Simulation summary

trigonal Ag3BCs2H4 in P3, trigonal
functional: r2SCAN+rVV10
E_form: -0.23 eV atom⁻¹

orthorhombic C2La in Cmcm, orthorhombic
functional: r2SCAN meta-GGA
cell volume per atom: 14.6 Å³/atom
experimental value: C2La (I4/mmm): volume 16.95 Å³/atom (diffraction)

orthorhombic BrCoSe in Pmmn, orthorhombic
functional: r2SCAN+rVV10
remark: the magnetic order is undecided
largest local moment: 0.08 μ_B
saturation magnetisation μ_0M_s: 0.00 T
magnitude of the spin polarisation of the Fermi-level density of states: 56 %
min(E_non-FM) − E_FM: 0.0 meV per magnetic atom

Ga(NH3)H3 in Pmn21
functional: HSE06+D3
net spin moment: 0.00 Bohr magnetons per atom

trigonal Ba2H2S in P-3m1, trigonal
functional: r2SCAN meta-GGA
calculated density: 3.95 g/cm³
energy relative to competing phases: 23 meV/atom
cohesion energy: 3.67 eV atom⁻¹

orthorhombic As2KLiPd in Cmcm, orthorhombic
functional: HSE06 hybrid DFT
theoretical band gap: 0.83 eV

AlTi4N3 in P63/mmc
functional: r2SCAN meta-GGA
width of the energy window where the principal components of Re ε differ in sign: 0.00 eV
chroma in the L*a*b* color space: 10
L*: 84
a*: -1
yellowness (b*): 10
plasma energy (minimum over polarisation directions): 1.66 eV

LiScZn2Si2 in P-3m1
functional: r2SCAN meta-GGA
net spin moment: 0.00 Bohr magnetons per atom